Simulation summary

Sn2Cd2Se3Te (C2/m), at 0.5 GPa / HSE06 hybrid DFT / calculated band gap: 0.00 eV
cadmium silicon phosphide chalcopyrite, -1.6% [110] uniaxial strain / r²SCAN0+SOC / calculated band gap: 2.87 eV; vs experiment: unstrained CdSiP2 (chalcopyrite, I-42d): band gap 2.2 eV (298 K)
TaW3Se8 (P-6m2), (0001) biaxial strain, ε = +1.6% / DFT-LDA / calculated band gap: 0.00 eV
FeCo4Mn (P6/mmm) / HSE06 hybrid DFT / calculated band gap: 0.00 eV
In2AlNAs2 (P-3m1) / WC / calculated band gap: 0.00 eV
Hg5ZnSe5Te (P3), (0001) biaxial strain, ε = +3% / HSE06 hybrid DFT / calculated band gap: 0.19 eV
Mg2ZnBN3 (I4/mmm) / HSE06 hybrid DFT (remark: doubtful) / calculated band gap: 0.83 eV
C10H6F6N2O2 (P-1), at 4 GPa / HSE06+D3(BJ) / calculated band gap: 3.84 eV
Mn2Co2Al7 (C2/m) / PBEsol+DMFT / calculated band gap: 0.00 eV
Cs3NaS2 (P-4m2) / PBEsol0 / calculated band gap: 3.15 eV
NiCuAl (Imma), at 4.5 gigapascals / HSE06 hybrid DFT / calculated band gap: 0.00 eV
ZrAu4 (I4/m), +2% biaxial strain in (001), no Poisson relaxation / HSEsol+SOC / calculated band gap: 0.00 eV
Pb2Hg2SSe3 (R3m) / PBE0 / calculated band gap: 1.42 eV
Pd4In3Sn3 (P2/c) / OFR2 / calculated band gap: 0.00 eV
Rb2CuAgHfTe4 (C222), at 3 gigapascals / N12 / calculated band gap: 1.28 eV
Cs2UO2I4 (C2/m) / DFT (PBEsol) / calculated band gap: 1.17 eV
LaCuGa3 (I4mm), -1% [110] uniaxial strain / TPSS / calculated band gap: 0.00 eV; vs experiment: unstrained LaCuGa3 (I4mm): band gap 0 eV (a metal, no gap)
ReWS2Se2 (Pm) / HSE06+D3(BJ) / calculated band gap: 0.00 eV
Pb2SeTe (R-3m) / GW (G0W0@r²SCAN) / calculated band gap: 0.92 eV; vs experiment: PbSe0.5Te0.5 (alloy, Fm-3m): band gap 0.3 eV (300 K, optical gap)
LaAlSe2 (Cm), at 1.5 GPa / GW (G0W0@r²SCAN) (remark: doubtful) / calculated band gap: 1.03 eV
C5H5NTe3 (P-1), +1.2% biaxial strain in the (001) plane / rVV10 / calculated band gap: 0.17 eV
Rb2SiH6 (Fm-3m) / rSCAN / calculated band gap: 2.40 eV
BaSrPt2Pb6 (Amm2) / HSE06 hybrid DFT / calculated band gap: 0.00 eV
K2AlGaSe4 (P1) / HSE12s / calculated band gap: 3.59 eV
Hf4Zr2FeAs2 (Amm2), -1% [010] uniaxial strain / PBEsol+DMFT / calculated band gap: 0.00 eV
Ag2S (Cmcm) / B1WC / calculated band gap: 2.08 eV; vs experiment: Ag2S (P21/c): band gap 1.1 eV
lithium aluminum selenide (I-42d) / HSE12 / calculated band gap: 4.22 eV; vs experiment: LiAlSe2 (Pna21): band gap 3.6 eV (powder, optical band gap)
ZrTi3C2Se2 (P3m1) / DFT-LDA / calculated band gap: 0.00 eV
C16H8N2 (P-1), at 2 GPa / HSE06+D3 / calculated band gap: 1.95 eV
Al4As3Sb (P-4m2) / r²SCAN+rVV10 / calculated band gap: 1.33 eV
MgPbSnTe3 (P3m1) / HSE06 hybrid DFT / calculated band gap: 0.43 eV
niobium monosulfide (I4_1md) / MS-PBEl / calculated band gap: 0.00 eV